S3SeSn2 (Cm) by r2SCAN+D3(BJ) => cell volume per atom 23.8 Å³/atom
Pb2SO4F2 (C2/c), (001) surface, 4.1 Å film by HSE06 hybrid DFT => avg. NN distance rNN 1.821 angstrom, film thickness (nucleus to nucleus) 2.166 angstrom, smallest interatomic separation 1.469 angstrom
BiMg3Y4 (R-3m) by HSE12s => DOS near EF (about ±0.2 eV) 0.631 states/eV per atom
Pb3Sn3Se2Te4 (P-1), neutral Sn interstitial, 36-atom cell by GGA-PBEsol => maximum host-atom displacement 1.385 angstrom
Mo5Ta2 (R-3m) by GGA-PBEsol => DOS near EF (about ±0.2 eV) 0.462 states/eV per atom
Al6C3N2 (R-3m), Br substituting for C (4-fold site), 1 in 9 by HSE06 hybrid DFT (remark: doubtful) => calculated maximum bandgap in the neighbourhood of the Fermi energy 0.572 eV
(11-20) BaF6Ni surface (R-3m), d_slab = 3.7 Å by r2SCAN+rVV10 => E_vac − E_CBM 6.61 eV
(101) HfIr3Sc2 surface (P4/mmm), d_slab = 11.9 Å by r2SCAN meta-GGA => workfunction 3.56 eV
CaPPt3 (I4mm), neutral native P interstitial, 25-atom supercell, referenced to the pure elements by PET-OMat-S (machine-learned potential) (remark: doubtful: the cell, or its vacuum, may be too small for this result) => defect formation enthalpy ΔHf 2.30 eV
MgCuP (F-43m), neutral Cu-on-Mg antisite, 24-atom cell by HSE06 hybrid DFT => calculated maximum bandgap in the neighbourhood of the Fermi energy 1.343 eV, calculated electronic gap between occupied and empty levels 0.000 eV
(110) GaRu4Ti5 surface (P4/mmm), d_slab = 8.7 Å by r2SCAN+SOC => surface energy σ 2.39 J m⁻²
(001) NiSiW surface (Pnma), d_slab = 6.9 Å by GGA-PBEsol => surface energy σ 2.93 J m⁻²
Al4As3In2P3 (Cm) by r2SCAN meta-GGA => cell volume per atom 23.3 Å³/atom
In4PAs2Sb (I-42m) by HSE06 hybrid DFT (remark: doubtful: it includes the strain energy of another functional's geometry) => heat of formation -0.31 eV atom⁻¹
PtS6Sn2 (C2/m) by HSE12s => calculated band gap 2.06 eV
Al2Ga2P3Sb (P3m1), neutral vacant Sb site, periodic cell with 32 atoms by HSE06 hybrid DFT (remark: doubtful) => total spin moment ms of the cell 0.500 Bohr magnetons, largest on-site spin moment 0.110 Bohr magnetons
BaMgPdAl (R3m) by MACE-MPA-0 (machine-learned potential) => heat of formation -0.43 eV atom⁻¹
La3O3Se (R-3), N dopant on an O site, 4.17% N doping by r2SCAN meta-GGA => unit cell dimension a 7.054 angstrom, cell parameter along the c axis 21.52 angstrom, mean distance between the dopant and its 4 nearest neighbours 2.387 angstrom, ΔV_atom/V_atom 0.574 %
low quartz (O2Si) by rigid-ion Morse (force field) => C44 49.36 GPa, ν_VRH 0.105, longitudinal acoustic velocity (polycrystalline average) 5.930 km/s, polycrystalline shear wave velocity 3.939 km/s, Debye temperature from elastic constants 550.1 K; vs experiment: C44 = 58.2 GPa (α-quartz, single crystal, constant electric field), Poisson's ratio = 0.08 (quartz), longitudinal speed of sound = 5.8 km/s (quartz), transverse speed of sound = 4.09 km/s (295 K, Voigt-Reuss-Hill average of measured elastic constants), Debye temperature = 560 K (quartz, single crystal, low-temperature limit)
Sr2P (Fd-3m), (001) surface, 6.2 Å film by GGA-PBEsol => workfunction 2.73 eV
Ba2Cl6Sr (Immm) by HISS (remark: doubtful) => directional harmonic mean hole mass ⟨1/mh*⟩⁻¹ 1.174 m_0
Ba2As (I4/mmm), (100) surface, 7.4 Å film by r2SCAN meta-GGA => workfunction 2.44 eV
B6HfSc2 (P6/mmm), neutral vacant B site, periodic cell with 27 atoms by r2SCAN meta-GGA => mean outward relaxation of the nearest neighbours around the defect 0.173 angstrom, maximum host-atom displacement 0.199 angstrom
CdMg3S4 (P-43m), Hg dopant on a Cd site, 1-in-8 replacement by r2SCAN+D3(BJ)-ATM => ΔE_sub 1.19 eV